Computed values

orthorhombic actinium lutetium sulfide AcLuS3 (space group Cmcm) was studied in HSE06, where its cell volume per atom equals 24.8 Å3/atom.
orthorhombic manganese indium boride Mn2InB2 (space group Cmmm) was studied in PBEsol+SOC, where its density of states within about 0.4 eV of the Fermi energy equals 0.739 states/eV per atom.
orthorhombic La4P3Sb (space group Cmmm) (constrained to the Y4P3Sb lattice) was studied in r2SCAN (remark: without LO-TO splitting), where its maximum zone-center phonon frequency (no LO-TO splitting) equals 309 cm^-1.
Within r2SCAN-L, Hf3Zn2Sn (space group P4/mmm) is found to have an E_form of -0.15 eV/atom.
Within PET-MAD-S 1.6+D3(BJ) (machine-learned potential), tetragonal CaFH2Rb (space group P4/mmm) (ε_[100] = -0.8%, uniaxial) is found to have a strain energy of 0.223 meV per atom and a stress along the uniaxial loading direction (positive for tension) of -0.530 GPa.
monoclinic La3O12Si2Y2 (space group C2/m) was studied in r2SCAN, where its mass density equals 5.476 g/cm3, its ⟨dNN⟩ equals 2.039 Å, its lattice parameter a equals 12.57 Å, its b lattice parameter equals 5.699 Å, its cell parameter along the c axis equals 7.523 Å and its conventional-cell β equals 108.6 °.
Within PBEsol, orthorhombic titanium hafnium tungsten nitride TiHfW2N4 (space group Pmm2) is found to have a cell volume per atom of 10.3 Å3/atom.
Within HSE06, rhombohedral sodium rhodium oxide NaRhO2 (space group R3m) is found to have a cell volume per atom of 11.0 Å3/atom. Experimentally, NaRhO2 (R-3m) has a volume of 10.75 Å³/atom (diffraction).
monoclinic AsAu2PS8 (space group C2) was studied in HSE06, where its calculated bandgap energy equals 1.58 eV.
rhombohedral Sr-Rh-Zn compound Sr2Rh3Zn (space group R-3m) (constrained to the La2Rh3Zn lattice) was studied in PBEsol, where its density of states within about 0.2 eV of the Fermi energy equals 0.755 states/eV per atom, its Drude ħω_p (rms average over x, y and z) equals 2.985 eV, its basal-plane Drude plasma energy ħω_p equals 3.490 eV, its free-carrier plasma energy in the c direction equals 1.535 eV, its ⟨ρλ⟩ (orientational average) equals 21.97 10⁻¹⁶ Ω m² and its basal-plane ρλ equals 16.54 10⁻¹⁶ Ω m².
monoclinic hafnium tin selenide HfSnSe4 (space group C2/m) was studied in r2SCAN (remark: doubtful: it includes the strain energy of another functional's geometry), where its E_form equals -0.93 eV/atom.
tetragonal Mn-Fe-Ni compound MnFe2Ni (space group I4/mmm) was studied in PBEsol (remark: doubtful), where its C12 equals 190.0 GPa, its C13 equals 129.8 GPa, its C33 equals 269.2 GPa, its C44 equals 163.9 GPa, its max. atomic spin moment ms equals 2.247 μB and its Poisson's ratio (Voigt–Reuss–Hill average) equals 0.236.